Simulation summary

2H-tungsten disulfide, uniaxial [112̄0] strain of -2.25% by r2SCAN+D3(BJ) → orientationally averaged effective hole mass (harmonic average) 0.676 mₑ, strain-induced change in total energy 7.358 meV/atom, uniaxial stress (+ tensile, − compressive) -5.974 GPa [measured: WS2 (single layer, P63/mmc): hole mass = 0.39 m_e (monolayer, film, 300 K, parabolic fit of ARPES bands)]
MgZn₂Te₃ (P3m1) by TASK → orientationally averaged effective hole mass (harmonic average) 0.333 mₑ
YTaO4 (Cmmm) by LAK → orientationally averaged effective hole mass (harmonic average) 2.326 mₑ
NaLuS₂ (sodium lutetium sulfide) (R3̄m), sheared by +2.4% between the [11̄00] and [112̄0] axes by PBE → orientationally averaged effective hole mass (harmonic average) 0.557 mₑ, strain-induced change in total energy 1.653 meV/atom, shear stress component 1.001 GPa
NaBiTi₂O₆ (sodium bismuth titanate) (P4mm), +1.5% (001) biaxial strain, out-of-plane dimension fixed by PW91 (remark: doubtful: it relaxed to a cell whose proportions differ from the given one's by over 8%) → orientationally averaged effective hole mass (harmonic average) 1.584 mₑ, strain-induced change in total energy 4.706 meV/atom, half-trace of the in-plane stress tensor (compression negative) 3.767 GPa
Ba₂TiSnO₆ (P4/mmm), -1% biaxial strain parallel to (001) by PBE (remark: doubtful) → orientationally averaged effective hole mass (harmonic average) 1.323 mₑ
CsKCl₂ (Cmcm) by PBE (remark: doubtful) → orientationally averaged effective hole mass (harmonic average) 2.801 mₑ
cubic BaZrO3 (Pm-3m), +1.5% biaxial strain in the (001) plane by RPBE (remark: doubtful) → orientationally averaged effective hole mass (harmonic average) 1.345 mₑ
HgCd2SeTe2 (P3m1) by mBJ → orientationally averaged effective hole mass (harmonic average) 0.210 mₑ
W₂MoO₉ (P3̄m1), +1.6% strain along [0001], no Poisson relaxation by PBEsol (remark: doubtful: the gap is so narrow that the bands may be inverted) → orientationally averaged effective hole mass (harmonic average) 1.705 mₑ
Pb₂ZrTiO₆ (PZT 50/50) (Amm2), -2.25% biaxial strain parallel to (001) by PBE+U (remark: doubtful) → orientationally averaged effective hole mass (harmonic average) 0.638 mₑ
21R-silicon carbide (R3m) by PBE+D3 → orientationally averaged effective hole mass (harmonic average) 0.634 mₑ [measured: SiC (phase not stated): hole mass = 1 m_e (mean value)]
sidorenkite (Na₃MnCPO₇), uniaxial [001] strain of +1% by PBEsol (remark: doubtful) → orientationally averaged effective hole mass (harmonic average) 1.970 mₑ
CsPbBr₂Cl (P4/mmm) by WC → orientationally averaged effective hole mass (harmonic average) 0.150 mₑ
Li₂TaNbS₆ (R3) by PBE → orientationally averaged effective hole mass (harmonic average) 0.744 mₑ
Li₂BiCl₅ (I4/m) by AM05 → orientationally averaged effective hole mass (harmonic average) 0.804 mₑ
SnZnS₂ (R3m), lattice fixed to that of SnZnSe₂ by LDA → orientationally averaged effective hole mass (harmonic average) 0.755 mₑ
YScTa₂O₈ (Cm) by PBEsol → orientationally averaged effective hole mass (harmonic average) 2.703 mₑ
orthorhombic GeS (Pnma), +2.4% biaxial strain in the (100) plane, other dimensions held by GLLB-SC (remark: doubtful) → orientationally averaged effective hole mass (harmonic average) 0.577 mₑ [measured: unstrained GeS (orthorhombic layered, Pnma): hole mass = 2.44 m_e (along c, 77 K, ARPES)]
SrBaZr₂O₆ (Amm2) by r²SCAN (remark: doubtful) → orientationally averaged effective hole mass (harmonic average) 1.303 mₑ
Hf₂ZrS₆ (P3̄m1), sheared by +4.5% between the [112̄0] and [11̄00] axes by PBE+D3(BJ) → orientationally averaged effective hole mass (harmonic average) 0.624 mₑ, strain-induced change in total energy 7.992 meV/atom, shear stress component 2.624 GPa
Ga2SeS (P63mc) by BLYP+D3(BJ) → orientationally averaged effective hole mass (harmonic average) 0.226 mₑ
SiO₂ (silica) (C2/c) by PBEsol (remark: doubtful) → orientationally averaged effective hole mass (harmonic average) 2.563 mₑ
zinc-blende CdSe (F-43m) by WC → orientationally averaged effective hole mass (harmonic average) 0.116 mₑ [measured: CdSe (P63mc): hole mass = 0.6 m_e (density-of-states)]